compound & symmetry & system & theory & remark & result & expt. \\
\hline
cubic LaAlO3 & - & - & HSE06 & - & calculated band gap Eg 4.9 eV & LaAlO3 (perovskite, R-3c): band gap = 5.6 eV \\
Au & Fm-3m & - & SevenNet-l3i5 (machine-learned potential) & - & Hill-averaged shear modulus GH 9.85 GPa; Young's modulus (Voigt–Reuss–Hill average) 28.86 GPa; second-order elastic constant C11 154.2 GPa; second-order elastic constant C12 131.5 GPa; second-order elastic constant C44 8.95 GPa & shear modulus = 27 GPa (polycrystal, pure, annealed), Young's modulus = 80 GPa (fcc, 293 K), C11 = 186 GPa (single crystal, 298 K, adiabatic), C12 = 157 GPa (fcc, single crystal, 298 K), C44 = 42 GPa (fcc, 298 K) \\
Au2In2SeS3 & #5 & - & r2SCAN & - & cell volume per atom 26 Å³ per atom & - \\
W3MoS7Se & P3m1 & +2% biaxial strain in the (0001) plane & PBE+D3(BJ) & - & a-axis length 3.231 Å; lattice parameter c 24.25 Å; ρ_calc 7.200 g/cm³; avg. NN distance rNN 2.430 Å; shortest center-to-vertex distance in the W coordination polyhedron 2.416 Å; first-shell W bond distance (max.) 2.532 Å & - \\
EuEr2S4 & #62 & - & PBE+U & - & a-axis length 11.96 Å; cell parameter along the b axis 3.958 Å; lattice parameter c 14.23 Å & - \\
SbFeO2F2 & #15 & - & r2SCAN & - & cell volume per atom 13 Å³ per atom & volume = 13.15 Å³/atom (293 K, diffraction) \\
Ga4TeSeS2 & #156 & -3.6% biaxial strain in (0001), no Poisson relaxation & r²SCAN+D3(BJ) & - & calculated band gap Eg 0.3 eV & - \\
HfSSe & #156 & +3% [0001] uniaxial strain & PBE0@PBE & - & calculated minimum direct band gap 3.196 eV & - \\
PtCdSi & #216 & - & SevenNet-l3i5 (machine-learned potential) & - & second-order elastic constant C11 116.6 GPa; second-order elastic constant C12 84.92 GPa; second-order elastic constant C44 -72.84 GPa & - \\
Pb2HfTiO6 & #99 & - & SevenNet-0 (machine-learned potential) & without LO-TO splitting & highest optical phonon frequency at Γ 737 cm-1 & - \\
MgZnTe2 & P3m1 & - & GW (G0W0 from PBE) & - & calculated band gap Eg 2.2 eV & - \\
Co3Pd2Ni2 & #160 & -1.6% (0001) biaxial strain & PBE & - & electronic DOS in a window of about ±0.2 eV centered on the Fermi energy 1.264 states/eV per atom; spin polarisation near the Fermi level -70.72 %; max. atomic spin moment ms 1.853 μB; strain energy Es 8.034 meV per atom; mean in-plane stress σ∥ (positive = tensile) -6.838 GPa & - \\
WO3 & #113 & -0.75% (001) biaxial strain & PBE & - & a-axis length 7.577 Å; lattice parameter c 3.969 Å; ρ_calc 6.757 g/cm³; avg. NN distance rNN 1.793 Å; shortest center-to-vertex distance in the W coordination polyhedron 1.761 Å; first-shell W bond distance (max.) 2.215 Å & unstrained WO3 (monoclinic, P21/c): density = 7.2 g/cm³ \\
CrRuPt2Cd2 & #160 & - & r2SCAN & doubtful: it includes the strain energy of another functional's geometry & heat of formation 0.2 eV/atom & - \\
Cu2TlSe2O10 & #12 & -1.5% (001) biaxial strain & PBEsol & - & calculated band gap Eg 0.0 eV & - \\
CdCo4O5 & #119 & - & r2SCAN & - & calculated band gap Eg 0.0 eV & - \\